{"compound": "MnO2", "space_group": "P42nm", "system": "+2% biaxial strain in the (001) plane", "method": "PBEsol+U", "largest spin moment on one atom [μB]": 2.842, "measured": "unstrained MnO2 (rutile, P42/mnm): ordered moment = 2.34 μB (for Mn, neutron scattering)"}
{"compound": "BiAsSe₂Te", "system": "2D form, +2% biaxial strain in its plane", "method": "DFT-LDA", "remark": "doubtful", "electron affinity [eV]": 5.55}
{"compound": "Re₄Ru", "space_group": "No. 139", "system": "at 3 GPa", "method": "LAK", "density of states within about 0.2 eV of the Fermi level [states/eV per atom]": 0.828}
{"compound": "MnPdCo2", "space_group": "P4mm", "method": "PET-OMat-S (machine-learned potential)", "remark": "without LO-TO splitting", "highest zone-center phonon frequency [cm-1]": 271}
{"compound": "InGaS2", "system": "sheet", "method": "GGA-PBE", "remark": "doubtful", "ionization energy [eV]": 6.25}
{"compound": "GaSc₄Y₂N₇", "space_group": "No. 107", "method": "r²SCAN", "remark": "doubtful: it includes the strain energy of another functional's geometry", "formation energy [eV/atom]": -1.77}
{"compound": "InBP₂", "space_group": "No. 156", "method": "DFT-LDA", "density of states within about 0.4 eV of the Fermi level [states/eV per atom]": 0.375}
{"compound": "AlZr₅SiC₃", "space_group": "No. 160", "method": "r²SCAN", "density of states within about 0.2 eV of the Fermi level [states/eV per atom]": 0.319}
{"compound": "PdPt₃Co₂Si₃", "space_group": "No. 38", "system": "+1.5% uniaxial strain along [100]", "method": "GGA-PBEsol", "density of states within about 0.2 eV of the Fermi level [states/eV per atom]": 0.707, "spin polarisation near the Fermi level [%]": -69.10, "largest spin moment on one atom [μB]": 1.035, "energy relative to the unstrained cell [meV/atom]": 0.680, "uniaxial stress, positive in tension [GPa]": 1.111}
{"compound": "TaSi₂CGe₂", "space_group": "No. 156", "method": "AM05", "volume [Å³/atom]": 15.3}
{"compound": "C11b NbSi₂", "space_group": "No. 139", "method": "GGA-PBE", "lowest optical phonon at the zone centre (negative if imaginary) [cm⁻¹]": 253.8}
{"compound": "ordered CdSe₀.₅Te₀.₅", "space_group": "No. 156", "system": "+1.6% biaxial strain in the (0001) plane, other dimensions held", "method": "bond-order (force field)", "lowest optical phonon at the zone centre (negative if imaginary) [cm⁻¹]": 56.62}
{"compound": "ReSTe", "space_group": "R3m", "system": "+2% biaxial strain in the (0001) plane", "method": "PBE+D3(BJ)", "density of states within about 0.2 eV of the Fermi level [states/eV per atom]": 0.769, "mean Fermi velocity [10⁵ m/s]": 3.073, "energy relative to the unstrained cell [meV/atom]": 5.881, "mean in-plane stress, positive in tension [GPa]": 2.363}
{"compound": "ZnSnCuO₃", "space_group": "No. 99", "method": "rev-vdW-DF2", "remark": "doubtful", "density of states within about 0.4 eV of the Fermi level [states/eV per atom]": 0.260}
{"compound": "L12 Cu₃Pd", "space_group": "No. 221", "method": "r2SCAN+rVV10", "density of states within about 0.2 eV of the Fermi level [states/eV per atom]": 0.358}
{"compound": "Nb₂S₅", "space_group": "No. 12", "method": "SevenNet-l3i5 (machine-learned potential)", "bulk modulus [GPa]": 27}
{"compound": "ordered Mg₀.₂₅Cd₀.₂₅Zn₀.₅O", "space_group": "No. 6", "system": "+3% biaxial strain in the (100) plane", "method": "GGA-PBE", "remark": "doubtful", "hole mass (harmonic mean over directions) [m_e]": 0.549}
{"compound": "V2HfCN2", "space_group": "I4/mmm", "method": "GGA-PBE", "density of states within about 0.2 eV of the Fermi level [states/eV per atom]": 0.713}
{"compound": "Ag₂Au₅", "space_group": "No. 166", "method": "EAM (force field)", "elastic constant C44 [GPa]": 25.85, "Poisson's ratio (Hill average)": 0.402, "longitudinal speed of sound in a polycrystal [km/s]": 3.337, "transverse speed of sound in a polycrystal [km/s]": 1.352, "elastic Debye temperature [K]": 177.7}
{"compound": "ordered TlCl₀.₅I₀.₅", "space_group": "No. 38", "method": "r²SCAN", "remark": "doubtful: it includes the strain energy of another functional's geometry", "formation energy [eV/atom]": -0.98}
{"compound": "H₂ZnO₂", "system": "2D form, +2% biaxial strain in its plane", "method": "PBE+D3", "remark": "without LO-TO splitting", "highest zone-center phonon frequency [cm-1]": 3681}
{"compound": "ordered WS₁.₅Se₀.₅", "space_group": "No. 8", "system": "at 1 GPa", "method": "PBE+D3(BJ)", "longest distance from W to its first shell of neighbours [Å]": 2.528, "change in volume [%]": -1.860}
{"compound": "HfSiC₂", "space_group": "No. 186", "system": "+0.5% biaxial strain in the (0001) plane", "method": "GGA-PBE", "lattice constant a [Å]": 3.325, "lattice constant c [Å]": 11.15, "density [g/cm³]": 7.171, "mean distance to the nearest neighbour [Å]": 1.979, "shortest distance from C to its first shell of neighbours [Å]": 1.900, "longest distance from C to its first shell of neighbours [Å]": 2.219}
{"compound": "AsNbO4", "space_group": "Pmn21", "method": "GGA-PBE", "calculated band gap [eV]": 2.86}
{"compound": "cubic SrHfO3", "space_group": "Pm-3m", "method": "GW (G0W0 from PBE)", "calculated smallest direct gap [eV]": 5.951, "measured": "SrHfO3 (Pnma): band gap = 6.1 eV (film, spectroscopic ellipsometry)"}
{"compound": "V₃HfO₈", "space_group": "No. 10", "method": "PBEsol+U", "largest spin moment on one atom [μB]": 1.096}
{"compound": "β-Sn₃N₄", "method": "r²SCAN", "lowest optical phonon at the zone centre (negative if imaginary) [cm⁻¹]": 61.93}
{"compound": "LiFeP", "space_group": "P4/nmm", "system": "+3% uniaxial strain along [001]", "method": "PET-MAD-S 1.6 (machine-learned potential)", "remark": "without LO-TO splitting", "highest zone-center phonon frequency [cm-1]": 405}
{"compound": "ordered Sn₀.₅Ge₀.₅Se", "space_group": "No. 166", "system": "+1% biaxial strain in the (0001) plane", "method": "GGA-PBE", "volume [Å³/atom]": 25.7}
{"compound": "hexagonal VSi₂", "system": "-4.5% uniaxial strain along [11-20]", "method": "DFT-LDA", "calculated band gap [eV]": 0.00, "measured": "unstrained VSi2 (P6222): band gap = 0 eV (a metal, no gap)"}
{"compound": "W₂Zr", "space_group": "No. 227", "system": "-3.6% biaxial strain in the (001) plane, other dimensions held", "method": "DFT-LDA", "density of states within about 0.2 eV of the Fermi level [states/eV per atom]": 0.461}
{"compound": "Ni₂CoRuSi₈", "space_group": "No. 65", "system": "+2.25% biaxial strain in the (001) plane", "method": "PET-OMat-S (machine-learned potential)", "energy relative to the unstrained cell [meV/atom]": 7.437, "mean in-plane stress, positive in tension [GPa]": 3.636}